Q: What does HSE give for Te substituting for Sb in ThRhSb (F-43m) (1 in 8)?
A: The computed largest spacing between adjacent energy levels near the Fermi level is 1.077 eV and the computed occupied-unoccupied gap is 0.000 eV.

In the lab, undoped LuVO4 (I41/amd) shows a band gap of 3.8 eV (single crystal).
Q: What does HSE give for Pb substituting for Lu in zircon-type LuVO4 (I41/amd) (1 in 6)?
A: The computed largest spacing between adjacent energy levels near the Fermi level is 2.309 eV and the computed occupied-unoccupied gap is 0.000 eV.

Q: What does HSE give for a neutral S-site vacancy (site 5 of 6) in Cd2S6TeZn5 (R3m, rhombohedral) (supercell size: 42 atoms)?
A: The computed largest spacing between adjacent energy levels near the Fermi level is 1.164 eV and the computed occupied-unoccupied gap is 1.164 eV.

Q: What does HSE06+D3(BJ) give for BiSb5Se2Te7 (P3m1)?
A: The computed largest spacing between adjacent energy levels near the Fermi level is 0.488 eV and the computed occupied-unoccupied gap is 0.488 eV.

Task: estimate the optB88-vdW result for BaPtS6 (P-1, triclinic).
Answer: computed largest spacing between adjacent energy levels near the Fermi level 1.373 eV and computed occupied-unoccupied gap 1.373 eV

Task: estimate the HSE result for FH2K3 (I4/mmm, tetragonal).
Answer: computed largest spacing between adjacent energy levels near the Fermi level 5.074 eV and computed occupied-unoccupied gap 5.074 eV

Experimentally, undoped AgInSe2 (chalcopyrite, I-42d) has a band gap of 1.24 eV (300 K).
Task: estimate the HSE result for In-site Mg in silver indium selenide (R-3m, rhombohedral) (1 out of 7).
Answer: computed largest spacing between adjacent energy levels near the Fermi level 0.297 eV and computed occupied-unoccupied gap 0.000 eV

Task: estimate the HSE06+D3(BJ) result for As substituting for S (site 2 of 2) in TiSn4S2Se8 (P3m1) (1 in 6).
Answer: computed largest spacing between adjacent energy levels near the Fermi level 0.267 eV and computed occupied-unoccupied gap 0.000 eV

Task: estimate the r2SCAN+D3(BJ)-ATM result for In substituting for Zr in ZrNbNO3 (P21) (1 in 4) (remark: doubtful).
Answer: computed largest spacing between adjacent energy levels near the Fermi level 1.683 eV

Task: estimate the MVS result for a neutral native Se interstitial in K2PbSe4Zr (P2/m, monoclinic) (supercell size: 32 atoms).
Answer: computed largest spacing between adjacent energy levels near the Fermi level 0.864 eV and computed occupied-unoccupied gap 0.864 eV

Task: estimate the evGW@r2SCAN result for a neutral Ga-on-In antisite (site 2 of 5) in In5Ga3P4As4 (Cm) (32-atom cell).
Answer: computed largest spacing between adjacent energy levels near the Fermi level 1.072 eV and computed occupied-unoccupied gap 1.072 eV

Experiment gives undoped Sr2MnGe2O7 (P-421m) a band gap of 3.5 eV (powder, diffuse reflectance).
Task: estimate the DD-PBE0 result for a neutral O vacancy (site 3 of 3) in Sr2MnGe2O7 (P-421m) (48-atom cell).
Answer: computed largest spacing between adjacent energy levels near the Fermi level 4.320 eV, computed occupied-unoccupied gap 4.320 eV, cell spin magnetic moment 20 μB and max. atomic spin moment m_s 4.297 μB

Q: What does DSH give for BaO6Sr5 (C2/m, monoclinic)?
A: The computed largest spacing between adjacent energy levels near the Fermi level is 5.831 eV and the computed occupied-unoccupied gap is 5.831 eV.

Task: estimate the HSE06+D3(BJ) result for Bi-site Sb (3-fold site) in AtBi (C2/m, monoclinic) (1 out of 12).
Answer: computed largest spacing between adjacent energy levels near the Fermi level 0.793 eV and computed occupied-unoccupied gap 0.793 eV

Q: What does GGA-PBEsol give for a neutral native Cd interstitial in AsCdHK2 (P2_1/m, monoclinic) (supercell size: 30 atoms) (remark: doubtful: it relaxed to a cell whose proportions differ from the given one's by over 8%)?
A: The computed largest spacing between adjacent energy levels near the Fermi level is 0.909 eV and the computed occupied-unoccupied gap is 0.909 eV.

Task: estimate the HSE result for Pb-site Ga in B2O6PbZr (R-3, rhombohedral) (1 out of 7).
Answer: computed largest spacing between adjacent energy levels near the Fermi level 2.486 eV, computed occupied-unoccupied gap 1.430 eV, cell spin magnetic moment 1 μB and max. atomic spin moment m_s 0.425 μB